Computed values

delta-lithium metaaluminate, (110) surface, 9.6 Å thick layer by LAK → electron affinity (EA) 1.73 eV
Rh3Al (I4/mmm) by optB86b-vdW → mean density of states in a window of roughly ±0.2 eV centred on E_F 0.867 states/eV per atom, average electron speed at the Fermi level 2.154 10⁵ m/s
HfV₂MoO₆ (R3, rhombohedral) by HSE06 hybrid DFT (remark: doubtful) → net magnetic moment μ 0.20 μB/atom
Tl3FeCl5 (Fmmm), neutral Tl vacancy (14-fold site), 36-atom cell by r2SCAN meta-GGA → total spin moment m_s of the cell 17 μB, largest single-site spin moment (m_max) 3.594 μB
LaYPdCu (F-43m), (110) surface, 10.0 Å film by r2SCAN+SOC → work function φ 2.84 eV
Cd₂OSe (Cmc2₁, orthorhombic), (110) surface, 3.6 Å thick layer by HSE06 hybrid DFT (remark: doubtful: it includes the strain energy of another functional's geometry) → surface energy σ 0.21 J/m²
Sr2Ga3 (Fdd2), (100) surface, 13.0 Å film by r2SCAN meta-GGA → nearest-neighbor distance averaged over all atoms 2.831 Å, film thickness t from the outermost nuclear positions 12.25 Å, shortest interatomic contact 2.507 Å
RuCuAl₄ (I4/mmm, tetragonal), Al_Ru⁰ center, 24-atom supercell, referenced to the pure elements by HSE06 hybrid DFT (remark: doubtful: it includes the strain energy of another functional's geometry) → energy of formation 3.08 eV
ordered TiNbSi₁.₂₅Ge₀.₇₅ (Pm, monoclinic), Va_Ge⁰ center (site 2 of 3), 32-atom supercell, referenced to the pure elements by PET-OMat-S (machine-learned potential) → energy of formation 1.90 eV
Cs₂Sr₂AsBi (P4mm, tetragonal), Asᵢ⁰ center, 24-atom supercell, referenced to the pure elements by HSE06 hybrid DFT → energy of formation 0.29 eV
CoPO4 (Pnma) by mBEEF (remark: not the ground state) → largest single-site spin moment (m_max) 3.056 μB [measured: ordered moment = 3.1 μB (for Co, neutron powder diffraction)]
ScZr₂As (Cmcm, orthorhombic), Sb_As center, 1-in-6 replacement by DFT (PBEsol) → mean density of states in a window of roughly ±0.4 eV centred on E_F 0.886 states/eV per atom
CuIn₂Sb₂ (P2₁/c, monoclinic) by r2SCAN meta-GGA → cell parameter a 6.761 Å, cell length b 6.338 Å, lattice parameter c 6.292 Å, density 7.310 g/cm³, nearest-neighbor distance averaged over all atoms 2.689 Å, interaxial angle β in the conventional cell 115.3 deg
In₃P₂O₈ (I4̄3d, cubic), S_P center, 1-in-8 replacement by MACE-MPA-0 (machine-learned potential) → ΔE_sub 3.52 eV
trimanganese dinitride (R3̄c, rhombohedral) by r2SCAN+rVV10 → mean density of states in a window of roughly ±0.2 eV centred on E_F 0.681 states/eV per atom, spin polarization ratio near the Fermi energy 43.84 %, largest single-site spin moment (m_max) 3.055 μB [measured: Mn3N2 (I4/mmm): ordered moment = 3.4 μB (for Mn, 11 K, neutron powder diffraction)]
MgZrN₂ (I4₁/amd, tetragonal), (101) surface, 4.0 Å thick layer by HISS → calculated lowest direct band-gap energy E_dir 3.337 eV